First-principles data

compound	symmetry	case	lab value	theory	result
InGaP2	P3m1	+2.4% uniaxial strain along [0001]	-	DFT (PBEsol)	shear modulus (VRH average) 39.44 GPa; Young's modulus E in the Hill approximation 99.17 GPa; elastic constant C11 125.3 GPa; elastic constant C12 45.35 GPa; elastic constant C13 30.50 GPa
Al	Fm-3m, no. 225	biaxially strained by +1.6% in the (111) plane	unstrained Al (Fm-3m): plasma energy = 15.2 eV (from fit of measured dielectric function to free-electron model, optical), plasma energy = 15 eV, plasma energy = 12.3 eV (Drude fit to optical data), product of resistivity and mean free path = 7.6 10⁻¹⁶ Ω m² (single crystal, by Fuchs' model, residual resistivity against thickness)	AM05	near-Fermi-level density of states (DOS, window half-width ≈ 0.2 eV) 0.394 states/eV per atom; average vF 14.75 10⁵ m/s; ħω_p (directional average) 12.43 eV; in-plane Drude plasma frequency 12.57 eV; c-axis Drude plasma frequency 12.13 eV; orientation-averaged ρλ product 5.046 10⁻¹⁶ Ω m²
Pt2Ga3	P-3m1	+1.5% biaxial strain in the (0001) plane	-	DFT (PBE)	near-Fermi-level density of states (DOS, window half-width ≈ 0.2 eV) 0.226 states/eV per atom
delafossite CuGaO2	R-3m, no. 166	biaxially strained by +1% in the (0001) plane	unstrained CuGaO2 (R-3m): volume = 11.32 Å³/atom (diffraction)	DFT-LDA	V/N 10.7 A^3/atom
fcc La	Fm-3m, no. 225	biaxially strained by +2% in the (001) plane	-	WC	near-Fermi-level density of states (DOS, window half-width ≈ 0.2 eV) 1.825 states/eV per atom; average vF 4.479 10⁵ m/s
B2PSb	R3m	+1% biaxial strain in the (0001) plane	-	rev-vdW-DF2	calculated band gap 0.52 eV
K2Se	Fm-3m, no. 225	using the K2S cell parameters	-	RPBE	calculated band gap 2.84 eV
TaRuNiAl	P4mm, no. 99	-	-	DFT (PBEsol)	lattice parameter a 2.980 Å; c-axis lattice parameter 6.195 Å; crystallographic density Dx 11.10 g cm⁻³; average nearest-neighbor distance 2.573 Å